DFT results

With r²SCAN, we obtain for Li3AuSe2 (R-3c) (remark: without LO-TO splitting) a highest-frequency Γ mode without LO–TO splitting of 315 cm^-1.
With r2SCAN+D3(BJ), we obtain for LaAlF6 (Fm-3m) (remark: without LO-TO splitting) a highest-frequency Γ mode without LO–TO splitting of 639 cm^-1.
Calculations on SrO3 (Aea2) with WC (remark: without LO-TO splitting) yield a highest-frequency Γ mode without LO–TO splitting of 890 cm^-1.
With PBEsol, we obtain for Ag4SrAs2 (R-3m) (remark: without LO-TO splitting) a highest-frequency Γ mode without LO–TO splitting of 159 cm^-1.
With PET-OMat-S (machine-learned potential), we obtain for TiPS (Immm) (remark: without LO-TO splitting) a highest-frequency Γ mode without LO–TO splitting of 360 cm^-1.
Calculations on Cu3N (Pm-3m) (+2.25% biaxial strain in the (001) plane, other dimensions held) with r²SCAN (remark: without LO-TO splitting) yield a highest-frequency Γ mode without LO–TO splitting of 673 cm^-1. Measurements on Cu3N (cubic anti-ReO3, Pm-3m) find a highest zone-centre phonon of 629.1 cm⁻¹ (film, FTIR reflectivity and transmissivity).
Calculations on ordered Sn0.75Si0.25O2 (Immm) with PBEsol (remark: without LO-TO splitting) yield a highest-frequency Γ mode without LO–TO splitting of 797 cm^-1.
Calculations on RbCdClBr2 (P21/m) (+1.5% biaxial strain in the (001) plane) with PBEsol (remark: without LO-TO splitting) yield a highest-frequency Γ mode without LO–TO splitting of 254 cm^-1.
With r²SCAN, we obtain for CdCN2 (R-3m) (+3.6% shear strain between [11-20] and [1-100]) (remark: without LO-TO splitting) a highest-frequency Γ mode without LO–TO splitting of 2043 cm^-1.
Calculations on HfNi4Au (F-43m) with MACE-MPA-0 (machine-learned potential) (remark: without LO-TO splitting) yield a highest-frequency Γ mode without LO–TO splitting of 314 cm^-1.
With HISS, we obtain for Zr4Si2CN (P-3m1) (on the lattice of Ti4Si2CN) (remark: without LO-TO splitting) a highest-frequency Γ mode without LO–TO splitting of 761 cm^-1.
With PET-OMat-S (machine-learned potential), we obtain for Hf3TaO (Pm-3m) (+3% uniaxial strain along [110]) (remark: without LO-TO splitting) a highest-frequency Γ mode without LO–TO splitting of 491 cm^-1.
With HSE06, we obtain for InAlBAs3 (P3m1) (remark: without LO-TO splitting) a highest-frequency Γ mode without LO–TO splitting of 640 cm^-1.
Calculations on RhRu (Pm-3m) with r²SCAN (remark: without LO-TO splitting) yield a highest-frequency Γ mode without LO–TO splitting of 142 cm^-1.
Calculations on AgInGeSe4 (I-4) with LDA (remark: without LO-TO splitting) yield a highest-frequency Γ mode without LO–TO splitting of 273 cm^-1.
With HISS, we obtain for Sc2Sn (I4/mmm) (remark: without LO-TO splitting) a highest-frequency Γ mode without LO–TO splitting of 227 cm^-1.